Calculated properties

Crystal & Symmetry & Case & Method & Volume [Å³ per atom] & experiment \\
\hline
GaAlB2N4 & Cm & -1% biaxial strain in the (100) plane & DFT (r2SCAN) & 8 & - \\
In$_5$P$_4$As & No. 119 & biaxially strained by +1.5% in the (001) plane & DFT (r2SCAN) & 27 & - \\
hcp Cu & No. 194 & - & DFT (PBEsol) & 11 & Cu (Fm-3m): volume 11.81 Å³/atom (diffraction) \\
Mg$_3$Cd$_2$ZnSe$_6$ & No. 1 & ordered Cm structure with 50% unlike-atom pairs & DFT (PBEsol) & 26 & - \\
LaLuO$_3$ & No. 156 & -1% uniaxial deformation along [0001] & SevenNet-l3i5 (machine-learned potential) & 15 & - \\
Au & Fm-3m & at 16 GPa & DFT (PBEsol) & 16 & Au (Fm-3m) at ambient pressure: volume 16.88 Å³/atom (293 K, diffraction) \\
Sn$_3$S$_2$Se$_4$ & No. 156 & +1.5% uniaxial deformation along [1-100] & r2SCAN+D3(BJ) & 25 & - \\
Zr$_2$NbN$_3$ & No. 164 & - & AM05 & 11 & - \\
rock-salt SnAs & Fm-3m & - & PET-MAD-S 1.6 (machine-learned potential) & 24 & - \\
wurtzite LiBr & No. 186 & - & PET-MAD-S 1.6 (machine-learned potential) & 25 & LiBr (Fm-3m): volume 20.81 Å³/atom (diffraction) \\
BaMn$_2$As$_2$ & No. 139 & biaxially strained by -1% in the (001) plane & DFT (PBEsol) & 21 & - \\
Mg$_4$AgBi$_2$Sb$_3$ & No. 6 & - & DFT (PBE) & 29 & - \\
Ag$_2$TaNbO$_6$ & No. 146 & - & DFT (PBE) & 13 & - \\
Cu$_2$InGaO$_4$ & No. 164 & - & WC & 12 & - \\
TlAlPAs & No. 25 & - & DFT (r2SCAN) & 25 & - \\
Y$_2$Ag$_5$Al & No. 166 & - & PET-OMat-S (machine-learned potential) & 20 & - \\